{"formula": "trigonal TaWMo4", "sg": "P-3m1", "xc": "PET-OMat-S (machine-learned potential)", "cell volume per atom [Å³ per atom]": 16.2}
{"formula": "monoclinic ZnPbSn2S2Se2", "sg": "P2/m", "xc": "optB88-vdW", "cell volume per atom [Å³ per atom]": 25.3}
{"formula": "trigonal SnI2", "sg": "P3m1", "case": "+1.12% shear strain between [0001] and [1-100]", "xc": "DD-RSH-CAM", "computed minimum vertical band gap [eV]": 2.623, "experiment": "SnI2 (layered 2H-PbI2 type (1T) monolayer, P-3m1): band gap 2.9 eV (monolayer, film, scanning tunnelling spectroscopy)"}
{"formula": "hexagonal Ti2Sn", "sg": "P6_3/mmc", "xc": "DFT (r2SCAN)", "density of electronic states g(E) within roughly 0.2 eV on either side of the Fermi level [states/eV per atom]": 0.472}
{"formula": "monoclinic Sc2SnGeO7", "sg": "Cm", "xc": "DFT (r2SCAN)", "largest normal-mode wavenumber at the simulation cell's Brillouin-zone center [cm-1]": 969.4}
{"formula": "tetragonal SrCaLa4C2Sn2", "sg": "I4/mmm", "xc": "HISS", "computed E_gap [eV]": 0.00}
{"formula": "h-BN", "xc": "rev-vdW-DF2", "remark": "without LO-TO splitting", "highest Γ-point phonon frequency [cm-1]": 1345, "experiment": "highest zone-centre phonon 1367 cm⁻¹ (hexagonal, AA' stacking, infrared spectroscopy)"}
{"formula": "cubic Cd4LaY", "sg": "F-43m", "xc": "DFT (PBEsol)", "B0 [GPa]": 63}
{"formula": "hexagonal HfNiP", "sg": "P-6m2", "xc": "DFT (r2SCAN)", "ΔEf [eV atom⁻¹]": -1.16}
{"formula": "orthorhombic Ga2Al2In3P7", "sg": "Imm2", "xc": "hybrid DFT (HSE06)", "computed minimum vertical band gap [eV]": 2.318}
{"formula": "orthorhombic CsAlSeS", "sg": "Ama2", "xc": "rev-vdW-DF2", "ΔEf [eV atom⁻¹]": -1.34}
{"formula": "trigonal VWSi2C4", "sg": "P3m1", "xc": "MACE-MPA-0 (machine-learned potential)", "frequency of the lowest Γ-point optical mode (negative values denote imaginary frequencies) [cm-1]": 64.47}
{"formula": "monoclinic Cs2NaLi3F6", "sg": "C2", "xc": "DFT (LDA)", "remark": "doubtful", "harmonic mean of the directional hole effective masses [m_e]": 1.695}
{"formula": "anatase TiO2", "sg": "I4_1/amd", "case": "-0.8% uniaxial strain along [001]", "xc": "DFT (PBEsol)", "frequency of the lowest Γ-point optical mode (negative values denote imaginary frequencies) [cm-1]": 131.4}
{"formula": "orthorhombic S", "sg": "Cmcm", "case": "at 4 GPa", "xc": "HSE06+D3", "computed minimum vertical band gap [eV]": 1.588}
{"formula": "kesterite Cu2ZnGeS4", "sg": "I-4", "case": "-3% biaxial strain in the (110) plane", "xc": "DFT (PBEsol)", "strain energy per atom [meV atom⁻¹]": 16.45, "average in-plane stress (tensile positive) [GPa]": -4.893}
{"formula": "TiPd2Zn3", "sg": "P4mm", "xc": "DFT (PBEsol)", "magnetization M [μB per atom]": 0.09}
{"formula": "trigonal Li2HfI6", "sg": "P-31m", "xc": "DD-r2SCANH", "computed E_gap [eV]": 3.94}
{"formula": "rhombohedral Ba3SrO3", "sg": "R3m", "xc": "vdW-DF-C09", "cell volume per atom [Å³ per atom]": 28.9}
{"formula": "Sb2Te2S", "sg": "C2/m", "xc": "rVV10", "cell volume per atom [Å³ per atom]": 31.0}
{"formula": "rhombohedral Pb5SSe2Te2", "sg": "R3m", "xc": "DFT (LDA)", "remark": "doubtful: the gap is so narrow that the bands may be inverted", "electron effective mass m* [m_e]": 0.10}
{"formula": "tetragonal FrK2TaO4", "sg": "I-42m", "xc": "DFT (r2SCAN)", "computed E_gap [eV]": 4.14}
{"formula": "monoclinic Ag2P2O7", "sg": "C2/m", "xc": "r2SCAN+D4", "cell volume per atom [Å³ per atom]": 12.5}
{"formula": "LaRh2Si2P", "sg": "I4/mmm", "xc": "r2SCAN+SOC", "density of electronic states g(E) within roughly 0.2 eV on either side of the Fermi level [states/eV per atom]": 0.430}
{"formula": "hexagonal Mo3Co2Ni", "sg": "P-6m2", "case": "on the lattice of Mo3Ru2Ni", "xc": "hybrid DFT (HSE06)", "density of electronic states g(E) within roughly 0.2 eV on either side of the Fermi level [states/eV per atom]": 0.622, "DOS spin polarization near EF [%]": 10.65, "largest on-site spin moment [μ_B]": 2.051}
{"formula": "rhombohedral SnGeBi2Se5", "sg": "R3m", "xc": "r2SCAN+rVV10", "cell volume per atom [Å³ per atom]": 27.9}
{"formula": "rocksalt CdS", "case": "+3% uniaxial strain along [001]", "xc": "DFT (r2SCAN)", "remark": "without LO-TO splitting", "highest Γ-point phonon frequency [cm-1]": 156, "experiment": "CdS (F-43m): highest zone-centre phonon 246 cm⁻¹ (film, 4.1 nm, 100 K, in situ resonant Raman)"}
{"formula": "orthorhombic Sr2AgAuNi2Si4", "sg": "C222", "xc": "r2SCAN+rVV10", "ΔEf [eV atom⁻¹]": -0.42}
{"formula": "Ba2Ag", "sg": "I4/mcm", "case": "on the lattice of Ca2Ag", "xc": "DFT (r2SCAN)", "average nearest-neighbor distance [Å]": 3.203, "average of the 4 shortest interatomic distances from the Ba site [Å]": 3.203}
{"formula": "Mg2Se3S", "sg": "Pm", "xc": "hybrid DFT (HSE06)", "ΔEf [eV atom⁻¹]": -0.86}
{"formula": "cubic CuAgZn2", "sg": "Fm-3m", "xc": "HISS", "C44 [GPa]": 70.99, "Poisson's ratio (Hill)": 0.359}
{"formula": "tetragonal MgIrNi2C", "sg": "P4/mmm", "xc": "PET-OMat-S (machine-learned potential)", "shear modulus (VRH average) [GPa]": 75.52, "modulus of elasticity (Hill average) [GPa]": 199.8, "C11 [GPa]": 286.4, "C12 [GPa]": 115.4, "C13 [GPa]": 112.6, "C33 [GPa]": 477.8}